formula, space group, system, method, remark, ω_max(Γ) [1/cm], experiment
CdIn₂SiO₆, R3̄, -, r2SCAN meta-GGA, without LO-TO splitting, 737, -
V₄GaSn, P4/mmm, -, SevenNet-l3i5 (machine-learned potential), without LO-TO splitting, 292, -
NiAuIn₂, R3m, -, DFT (PBEsol), without LO-TO splitting, 227, -
CuGeSiP₃, Cm, -, DFT (PBEsol), without LO-TO splitting, 494, -
Cd6ZnSe7, R3m, -, r2SCAN meta-GGA, without LO-TO splitting, 224, -
Ga₄NP₂As, Cm, -, GFN1-xTB (tight binding), without LO-TO splitting, 386, -
In₃BPSb₃, R3m, lattice parameters set to In₃BAsSb₃ values, r2SCAN meta-GGA, without LO-TO splitting, 516, -
ordered CrS₁.₅Se₀.₅, P3m1, under 8 GPa, rVV10, without LO-TO splitting, 496, -
CsSrP, R-3m, -, PET-OMat-S (machine-learned potential), without LO-TO splitting, 218, -
ordered PbS₀.₇₅Se₀.₂₅, R3m, -, PET-OMAD-S (machine-learned potential), without LO-TO splitting, 227, -
ordered Cd₀.₇₅Zn₀.₂₅Se₀.₇₅Te₀.₂₅, Cm, under 3 GPa, HSE06 hybrid DFT, without LO-TO splitting, 210, -
MgY₃C, Pm3̄m, -, DFT-LDA, without LO-TO splitting, 261, -
Na₂PtS₂, Immm, -, HSE12s+SOC, without LO-TO splitting, 362, -
ScPd5Al4, P4/mmm, -, PET-OMat-S (machine-learned potential), without LO-TO splitting, 305, -
LiSmS₂, R3̄m, "+3.38% shear, axes [0001] and [112̄0]", SevenNet-0 (machine-learned potential), without LO-TO splitting, 270, -
MgPdTe, F4̄3m, -, rVV10, without LO-TO splitting, 176, -
TiSnPtS₆, R3, under 8 GPa, rVV10, without LO-TO splitting, 339, -
RbF₂, I4/mmm, -, HSE06 hybrid DFT, without LO-TO splitting, 430, -
NaSnBr₃, Cmc2₁, -, r²SCAN+rVV10, without LO-TO splitting, 192, -
MoTi₃CN, Amm2, -, HSE06 hybrid DFT, without LO-TO splitting, 752, -
Y₂SiS, P4/mmm, -, DFT (PBEsol), without LO-TO splitting, 314, -
RbBaAs, P4/nmm, -, PET-OMat-S+D3(BJ) (machine-learned potential), without LO-TO splitting, 121, -
B19 MoRh, Pmma, +2.4% uniaxial strain along [010], HISS, without LO-TO splitting, 228, -
BaCaAuBi, F4̄3m, -, PET-OMAD-S (machine-learned potential), without LO-TO splitting, 129, -
BaCu₄As₂, Cmmm, (100)-plane biaxial strain: +2.4%, r2SCAN meta-GGA, without LO-TO splitting, 259, -
ordered Zn₀.₅Cd₀.₅HOF, Pm, -, r²SCAN+D3(BJ)-ATM, without LO-TO splitting, 3541, -
MnPd2Ga, Fm-3m, -, HSE06 hybrid DFT, without LO-TO splitting, 212, -
GaAl₂B₂Sb₅, R3m, "uniaxial strain ∥ [0001]: -1.5%, transverse dimensions constant", r2SCAN meta-GGA, without LO-TO splitting, 586, -
SiS₂, P3₂21, -, DFT (PBEsol), without LO-TO splitting, 534, "SiS2 (bulk chain structure of edge-sharing tetrahedra, Ibam): highest zone-centre phonon 630 cm⁻¹ (Raman)"
In₅AlP₆, P4̄m2, -, r2SCAN meta-GGA, without LO-TO splitting, 414, -
TaMo₂, Cmcm, -, DFT (PBEsol), without LO-TO splitting, 249, -
CaSrSeTe, R3m, -, WC, without LO-TO splitting, 215, -